| Compound | Space group | System | Functional | Remark | Result | experiment |
|---|---|---|---|---|---|---|
| ZnBeTe2 | P-4m2 | temperature: 300 | Boltzmann equation in PET-MAD, on a structure that the potential relaxed and DFT didn't | - | average lattice thermal conductivity at 300 K from the Boltzmann transport equation with a machine-learned potential 22.75 W m-1 K-1; phonon thermal conductivity in the direction of highest conductivity at 300 K from Boltzmann transport calculations with an ML potential 23.66 W m-1 K-1; smallest principal value of the MLIP-based BTE lattice thermal conductivity tensor at 300 K 20.92 W m-1 K-1; κ_ph anisotropy ratio (max/min, 300 K, MLFF + BTE) 1.13; mean phonon thermal conductivity κ_ph at 300 K for isotopically pure material (Boltzmann transport, machine-learned force field) 24.70 W m-1 K-1; avg. phonon linewidth/frequency (300 K, BTE, ML potential) 0.56 % | - |
| RbSr10SnSb9 | Iba2 | - | HSE06 | - | computed E_g 1.01 eV | - |
| chalcopyrite CuGaTe2 | I-42d | (1 0 1) slab | r²SCAN+rVV10 | - | surface energy σ 0.57 J/m^2 | - |
| Mg3AlHfTi3N8 | R-3m | - | PBEsol | - | density 5.69 g/cm3; decomposition energy (negative if stable) 55 meV per atom; electronic DOS g(E_F) 0.16 per eV per atom | - |
| Ti4GeSi7 | P-1 | - | r²SCAN | - | modulus of rigidity 111 GPa; Young's modulus of elasticity 259 GPa | - |
| C15 PrFe2 | Fd-3m | - | r²SCAN | 4f moments left out | maximum atomic magnetic moment μ_max 2.68 μB; saturation magnetisation μ_0M_s 0.89 T; magnitude of the spin polarisation P at the Fermi energy 70 %; energy by which FM order is favored over the best competing order 45 meV per magnetic atom | - |
| ScBi | P63/mmc | - | r²SCAN | - | electrical resistivity due to phonon scattering at 300 K in the direction of highest conductivity, calculated with r²SCAN 21.76 μΩ cm; resistivity anisotropy ρ_max/ρ_min (r2SCAN) 1.39; resistivity due to phonon scattering at 77 K, calculated with Ziman's formula 3.55 μΩ cm; r2SCAN phonon-limited TCR at 300 K 0.364 % per K; Drude relaxation time at 300 K (r2SCAN) 42.2 fs; intraband plasma energy at the r2SCAN level 2.20 eV | - |
| LiYF4 | I41/a | temperature: 300, grain: 20 | Boltzmann equation in PET-MAD, on a structure that the potential relaxed and DFT didn't | - | MLIP-BTE fraction of phonon thermal conductivity arising from intermode tunneling at 300 K 10.00 %; relative contribution of four-phonon processes to the scattering of heat-carrying modes at 300 K, from the Boltzmann transport equation with a machine-learned potential 7.0 %; MFP below which phonons contribute 50% of κ_lat at 300 K (ML potential, BTE) 23.5 nm; a-axis lattice thermal conductivity at 300 K (BTE, machine-learned potential) 4.92 W m-1 K-1; MLIP-BTE κ_l ∥ b at 300 K 4.92 W m-1 K-1; lattice thermal conductivity along [001] at 300 K obtained by solving the BTE with MLIP force constants 6.30 W m-1 K-1 | thermal conductivity = 7.2 W/(m K) (single crystal, in the basal plane), thermal conductivity = 7.2 W/(m K) (along c, 300 K) |
| VWO5 | P-1 | - | r²SCAN+U | - | net spin moment 0.00 Bohr magnetons per atom | - |
| Ni3Sn-type ZrNi3 | - | - | r²SCAN | - | net spin moment 0.00 Bohr magnetons per atom | - |
| Cs2PdC2 | P-3m1 | - | r²SCAN+rVV10 | - | cell volume per atom 28.6 A^3/atom | volume = 29.02 Å³/atom (diffraction) |
| MgNbRuIn | F-43m | - | r²SCAN+rVV10 | - | formation energy per atom -0.18 eV atom⁻¹ | - |